Computed values

According to PET-OMat-S (machine-learned potential), Fe2CoPt5Ni2 (P4mm) has an E_form of -0.16 eV per atom.
According to GW (G0W0@PBE), Mg2ZnO3 (P-3m1) (-2% uniaxial strain along [0001]) has a theoretical band gap E_g of 5.17 eV.
At the BLYP level, HfSn3S8 (R-3m) shows a volume of 26.6 Å3/atom.
At the PBEsol level, NiRu (P4/mmm) shows an E_form of 0.16 eV per atom.
At the PBEsol level, ZrTi2PdSi4 (Pm) (+0.5% biaxial strain in the (010) plane) shows a density of states N(E) averaged over approximately E_F ± 0.2 eV of 0.651 states/eV per atom, an E_strain of 0.558 meV/atom and a mean in-plane normal stress in the tension-positive convention of 1.081 GPa.
At the rSCAN level, Cd5SSe4 (R3m) (under biaxial strain of +3% in the (001) plane) shows a conduction-band effective mass of 0.10 m0.
According to PBEsol, BaTiO3 (Amm2) (under biaxial strain of +2.4% in the (001) plane) has an a-axis length of 4.056 Å, a b of 5.820 Å, a unit cell dimension c of 5.646 Å, a mass density of 5.810 g/cm³, a mean distance to the closest neighbouring atom of 2.070 Å and a shortest O–X distance (X in the first shell) of 1.859 Å. Experimentally, BaTiO3 (Amm2) has a = 3.99, b = 5.669, c = 5.682 Å (diffraction, on the paper's own axes). Experimentally, unstrained BaTiO3 (P4mm) has a density of 6.017 g/cm³.
At the MACE-MPA-0 (machine-learned potential) level, RuAl2B6 (R-3m) shows a G_VRH of 48.95 GPa, a Hill Young's modulus E_H of 137.3 GPa, an elastic stiffness c11 of 434.9 GPa, an elastic stiffness c12 of 241.3 GPa, an elastic stiffness c13 of 161.6 GPa and an elastic stiffness c33 of 250.9 GPa.
According to LDA, In2PAs (P-4m2) has a volume of 26.2 Å3/atom.
At the LDA level, MgAg (R-3m) shows an E_form of -0.14 eV per atom. When MgAg (Pm-3m) is measured, the formation enthalpy is -36.9 kJ/mol (273 K, tin solution calorimetry).
According to SCAN, GaAl2N3 (P3m1) (under biaxial strain of +1% in the (0001) plane) has a conduction-band effective mass of 0.29 m0.
At the r²SCAN level, MgNi2P (Pnma) (+1% [001] uniaxial strain, lateral dimensions fixed) shows a theoretical band gap E_g of 0.00 eV.